CaBO2(OH) (space group P21/c) by r2SCAN meta-GGA -> bulk modulus 78 GPa
F3Ga (space group R-3c) by r2SCAN meta-GGA -> bulk modulus 43 GPa; vs experimental value: bulk modulus = 28 GPa (powder, angle-dispersive X-ray diffraction up to 10 GPa)
BiClO2Ra (space group Cmcm) by r2SCAN+rVV10 -> bulk modulus 44 GPa
Er3N4Zr (space group Cmmm) by r2SCAN meta-GGA -> bulk modulus 205 GPa
YCr2B6 (space group Immm) by r2SCAN meta-GGA -> bulk modulus 205 GPa
Cd2OS (space group I-42d) by r2SCAN+U -> bulk modulus 81 GPa
Ni2O6Sr3 (space group I4/mmm) by r2SCAN meta-GGA -> bulk modulus 124 GPa
NaCl-type CeO, non-spin-polarized by r2SCAN meta-GGA -> bulk modulus 158 GPa
4H-CSi by r2SCAN meta-GGA -> bulk modulus 228 GPa; vs experimental value: bulk modulus = 220 GPa (4H, 300 K)
LiNb2O5 (space group Cmcm) by r2SCAN meta-GGA -> bulk modulus 133 GPa
L11 CuNi by DFT (PBEsol) -> bulk modulus 203 GPa
β′-MoO3 by r2SCAN+U -> bulk modulus 35 GPa
NiAs-type BiPt by r2SCAN meta-GGA -> bulk modulus 119 GPa
stillwellite-type AsBBaO5 by r2SCAN meta-GGA -> bulk modulus 84 GPa
Fe3GaSi2 (space group P-3m1) by r2SCAN meta-GGA -> bulk modulus 252 GPa
In4Se8Sn (space group R3m) by r2SCAN+rVV10 -> bulk modulus 48 GPa
Ca2OI2 (space group Ibam) by r2SCAN+rVV10 -> bulk modulus 20 GPa
CrF5Rb2 (space group Pnma) by r2SCAN+rVV10 -> bulk modulus 43 GPa
Sc2O3 (space group P-3m1) by r2SCAN meta-GGA -> bulk modulus 184 GPa; vs experimental value: Sc2O3 (Ia-3): bulk modulus = 198 GPa (single crystal, equation of state)
Sc4TaN5 (space group Immm) by r2SCAN meta-GGA -> bulk modulus 242 GPa
CrTe5 (space group P2/m) by r2SCAN meta-GGA -> bulk modulus 30 GPa
BClN2Sr2 (space group Pnma) by r2SCAN meta-GGA -> bulk modulus 57 GPa
eta-carbide Al2CNiTi3 by r2SCAN meta-GGA -> bulk modulus 169 GPa
zircon-type CrHoO4 by r2SCAN+U -> bulk modulus 146 GPa
zinc-blende MgSe (space group F-43m) by r2SCAN meta-GGA -> bulk modulus 50 GPa; vs experimental value: MgSe (Fm-3m): bulk modulus = 62.8 GPa (powder, energy-dispersive X-ray diffraction under pressure)
BaS4Sn3 (space group Pm) by r2SCAN+rVV10 -> bulk modulus 39 GPa
Cu2In2Sr (space group C2/m) by r2SCAN meta-GGA -> bulk modulus 52 GPa
CaN2Sn (space group P-4m2), non-spin-polarized by r2SCAN meta-GGA -> bulk modulus 115 GPa
SiTa2 (space group I4/mcm), non-spin-polarized by r2SCAN meta-GGA -> bulk modulus 229 GPa
half-Heusler MnNiSb by r2SCAN meta-GGA -> bulk modulus 111 GPa
Ba2CdO6Ru (space group Fm-3m) by r2SCAN meta-GGA -> bulk modulus 132 GPa
cubic perovskite BaMoO3 (space group Pm-3m) by r2SCAN meta-GGA -> bulk modulus 184 GPa